First-principles data

At the r²SCAN level, Ag1 F6 Na1 Zn2 in Fm-3m, No. 225 shows a total magnetic moment per atom of 0.00 Bohr magnetons per atom.
At the rev-vdW-DF2 level, I3 Lu2 Sb1 Se3 in Cm, No. 8 shows a total magnetic moment per atom of 0.00 Bohr magnetons per atom.
At the r²SCAN+U level, O6 Sc1 Sr2 U1 in Fm-3m, No. 225 (remark: the magnetic order is undecided) shows a total magnetic moment per atom of 0.00 Bohr magnetons per atom.
At the r²SCAN level, B4 Cr4 Si1 Zn1 in Cmmm, No. 65 shows a total magnetic moment per atom of 0.21 Bohr magnetons per atom.
According to GGA-PBE, Ir3 Ni4 Re1 in P-4m2, No. 115 has a total magnetic moment per atom of 0.00 Bohr magnetons per atom.
According to r²SCANh, Ag1 Li5 O4 in I-4, No. 82 has a total magnetic moment per atom of 0.00 Bohr magnetons per atom.
According to r²SCAN, Cl6 I3 Tl1 in R-3, No. 148 has a total magnetic moment per atom of 0.00 Bohr magnetons per atom.
According to r²SCAN, Mg1 O6 Sb2 in P-31m, No. 162 has a total magnetic moment per atom of 0.00 Bohr magnetons per atom.
At the GGA-PBE level, Au3 Cs2 In1 in Pmma, No. 51 shows a total magnetic moment per atom of 0.00 Bohr magnetons per atom.
According to r²SCAN, Co2 Mn3 O8 in Pmn21, No. 31 (remark: the magnetic order is undecided) has a total magnetic moment per atom of 0.23 Bohr magnetons per atom.
According to BEEF-vdW, Be3 P2 in I-42d, No. 122 has a total magnetic moment per atom of 0.00 Bohr magnetons per atom.
At the r²SCAN level, Pd1 Rh1 in P-3m1, No. 164 shows a total magnetic moment per atom of 0.87 Bohr magnetons per atom.
At the r²SCAN level, Cu1 Nd1 Sb2 in P4/nmm, No. 129 (remark: 4f moments left out) shows a total magnetic moment per atom of 0.00 Bohr magnetons per atom.
At the r²SCAN+U level, Ag1 Cs2 F6 Ni1 in P4/mmm, No. 123 shows a total magnetic moment per atom of 0.00 Bohr magnetons per atom.
At the r²SCAN+U level, Li1 Mn1 O6 Tc2 in R3, No. 146 shows a total magnetic moment per atom of 0.40 Bohr magnetons per atom.
At the r²SCAN level, KCd2 in P6/mmm shows a total magnetic moment per atom of 0.00 Bohr magnetons per atom.
At the HSE level, Be1 H3 K1 in C2/m, No. 12 shows a total magnetic moment per atom of 0.00 Bohr magnetons per atom.
According to r²SCAN, RbNiGeO4 in P21/m has a total magnetic moment per atom of 0.14 Bohr magnetons per atom.
According to r²SCAN+U, CuCrF6 in R-3 has a total magnetic moment per atom of 0.62 Bohr magnetons per atom.
At the r²SCAN level, K1 Nb1 O6 Y2 in Pnnm, No. 58 shows a total magnetic moment per atom of 0.00 Bohr magnetons per atom.
At the HSEsol level, Rb3BP2 in C2/c shows a total magnetic moment per atom of 0.00 Bohr magnetons per atom.
At the r²SCAN level, KCu3O2 in R3m shows a total magnetic moment per atom of 0.00 Bohr magnetons per atom.
According to r²SCAN, Li2 O7 Pd2 Pt1 in C2/m, No. 12 has a total magnetic moment per atom of 0.00 Bohr magnetons per atom.
According to r²SCAN+rVV10, Cu4 Gd2 Ge1 Si3 in P4/mmm, No. 123 (remark: the magnetic order is undecided) has a total magnetic moment per atom of 1.41 Bohr magnetons per atom.
At the r²SCAN+rVV10 level, H1 Lu1 Te1 in P-6m2, No. 187 shows a total magnetic moment per atom of 0.00 Bohr magnetons per atom.
At the r²SCAN level, La1 Li1 O6 Ti2 in Pmma, No. 51 shows a total magnetic moment per atom of 0.00 Bohr magnetons per atom.
At the r²SCAN level, Fe1 O3 Sr1 in R-3m, No. 166 shows a total magnetic moment per atom of 0.60 Bohr magnetons per atom. Experiment gives Fe1 O3 Sr1 (Pm-3m) a saturation moment per atom of 0.7 μB (in a saturating field, 4 K, pulsed-field magnetization along [111]).
According to HSE, Na5CoO4F2 in P-1 has a total magnetic moment per atom of 0.00 Bohr magnetons per atom.
At the r²SCAN level, As1 Ba1 Pd1 in P-6m2, No. 187 shows a total magnetic moment per atom of 0.00 Bohr magnetons per atom.
At the r²SCAN+U level, Cr1 F3 in P42/mnm, No. 136 shows a total magnetic moment per atom of 0.00 Bohr magnetons per atom.
According to HSE, Be1 Ca1 O5 Sm2 in P212121, No. 19 (remark: 4f moments left out) has a total magnetic moment per atom of 0.00 Bohr magnetons per atom.
According to r²SCAN+rVV10, O13 U5 in P2/m, No. 10 has a total magnetic moment per atom of 0.00 Bohr magnetons per atom.